| Compound | Symmetry | Case | Method | Result | lab value |
|---|---|---|---|---|---|
| O2 Zr1 | P4$_{2}$/nmc | - | DFT-HSE06 | calculated energy gap 5.74 eV | band gap 5.8 eV (tetragonal) |
| Hg4 O4 S1 | Cccm | - | DFT-r2SCAN | ρ$_{calc}$ 6.79 g/cm3; E$_{compound}$ − E$_{competing}$ phases 85 meV atom⁻¹; cohesive energy per atom 2.53 eV atom⁻¹ | - |
| LaScSi | I4/mmm | - | DFT-PBE | max. atomic moment 0.16 μ_B; saturation magnetic polarisation J$_{s}$ 0.00 T; absolute value of the spin polarization at E$_{F}$ 0.0 %; ferromagnetic stabilization energy relative to the lowest competing magnetic order -1 meV per magnetic atom | - |
| Gd2MoRu3 | P63/mmc | - | DFT-r2SCAN | G-modulus 31 GPa; Young modulus 87 GPa | - |
| Co1 O4 P1 | P3$_{1}$21 | - | r²SCAN+U | max. atomic moment 2.92 μ_B; saturation magnetic polarisation J$_{s}$ 0.00 T; ferromagnetic stabilization energy relative to the lowest competing magnetic order -13 meV per magnetic atom | Co1 O4 P1 (Pnma): ordered moment 3.1 μB (for Co, neutron powder diffraction) |
| B2 Ca1 Ni1 Ru2 | Imma | - | DFT-r2SCAN | formation energy per atom -0.34 eV atom⁻¹ | - |
| dolomite-type SrSn(BO3)2 | R-3 | - | DFT-PBE | V/N 12.3 Å³ per atom | volume 11.82 Å³/atom (diffraction) |
| Cu1 K4 O4 | I$\bar{4}$2m | - | DFT-r2SCAN | ρ$_{calc}$ 2.16 g/cm3; E$_{compound}$ − E$_{competing}$ phases 170 meV atom⁻¹; cohesive energy per atom 3.12 eV atom⁻¹ | - |
| Ce1 Cu2 P2 | I4/mmm | - | DFT-PBE | V/N 16.1 Å³ per atom | - |
| O12 Y4 Zr3 | P$\bar{1}$ | - | DFT-HSE06 | V/N 13.2 Å³ per atom | - |
| F3 O1 Ru1 | P4$_{2}$/mnm | - | DFT-r2SCAN | calculated energy gap 1.16 eV | - |
| beta-Zn$_{2}$V$_{2}$O$_{7}$ | - | - | r²SCAN+U | formation energy per atom -2.13 eV atom⁻¹ | - |
| USbAs | P4/nmm | - | r²SCAN+rVV10 | formation energy per atom -0.72 eV atom⁻¹ | - |
| H6 Li4 Mn1 | Im$\bar{3}$m | - | DFT-r2SCAN | calculated energy gap 0.88 eV | - |
| Cl6 Cr1 W1 | Cm | - | DFT-r2SCAN | formation energy per atom -1.25 eV atom⁻¹ | - |
| B2 H8 K1 P1 | Imm2 | - | DFT-PBE | total magnetic moment per atom 0.00 μB per atom | - |
| Be1 Co1 Lu1 | Pnma | - | DFT-r2SCAN | V/N 14.4 Å³ per atom | - |
| Cu1 I1 | Pm | - | DFT-HSE06 | calculated energy gap 1.87 eV | Cu1 I1 (F-43m): band gap 3.0 eV (approximate) |
| Be4 Cr1 O5 | P4$_{2}$/mmc | - | PBE+U | calculated minimum direct energy gap 2.72 eV | - |
| Fe1 Sb2 Y6 | Pmm2 | - | DFT-r2SCAN | formation energy per atom -0.63 eV atom⁻¹ | - |
| F3 K1 Mn1 | Cmcm | - | r²SCAN+U | max. atomic moment 4.24 μ_B; saturation magnetic polarisation J$_{s}$ 0.00 T; ferromagnetic stabilization energy relative to the lowest competing magnetic order -7 meV per magnetic atom | F3 K1 Mn1 (Pnma): ordered moment 4.8 μB (for Mn, 10 K, neutron powder diffraction) |
| Ba1 Cs1 I3 | Pnma | - | r²SCAN+rVV10 | ρ$_{calc}$ 4.54 g/cm3; cohesive energy per atom 3.44 eV atom⁻¹ | Ba1 Cs1 I3 (phase not stated): density 4.8 g/cm³ (single crystal, Eu-doped) |
| Rb4Ni2O7 | P-3m1 | - | DFT-r2SCAN | total magnetic moment per atom 0.00 μB per atom | - |
| Cl2 Pd3 S4 | C2/m | - | r²SCAN+rVV10 | E$_{compound}$ − E$_{competing}$ phases 22 meV atom⁻¹ | - |
| Ba1 O6 Pd1 Se2 | C2/c | - | r²SCAN+rVV10 | bulk modulus 46 GPa | - |
| Cl1 N2 Ta3 Ti1 | P$\bar{3}$m1 | - | DFT-PBE | total magnetic moment per atom 0.00 μB per atom | - |
| NpCoB4 | P4/mmm | - | DFT-r2SCAN | V/N 9.9 Å³ per atom | - |
| B1 Ca1 N1 Ni1 | P4/nmm | - | DFT-PBE | total magnetic moment per atom 0.00 μB per atom | - |
| Sn2ClF7 | P4mm | - | r²SCAN, of the electrons alone, at long wavelengths | refr. index 1.542; optical anisotropy Δn 0.051 | - |
| Ga1 Li1 O2 | Cmc2$_{1}$ | no spin | DFT-r2SCAN | calculated minimum direct energy gap 4.83 eV | Ga1 Li1 O2 (Pna21): band gap 5.6 eV (powder, optical band gap) |
| Bi3 In1 Se8 Sn2 | C2/m | - | r²SCAN+rVV10 | ρ$_{calc}$ 6.76 g/cm3; E$_{compound}$ − E$_{competing}$ phases 8 meV atom⁻¹; cohesive energy per atom 3.26 eV atom⁻¹ | density 6.954 g/cm³ (monoclinic, calculated from X-ray cell) |
| Ga2 Ge1 N4 Zn1 | P$\bar{4}$2m | - | r²SCANh | V/N 11.2 Å³ per atom | - |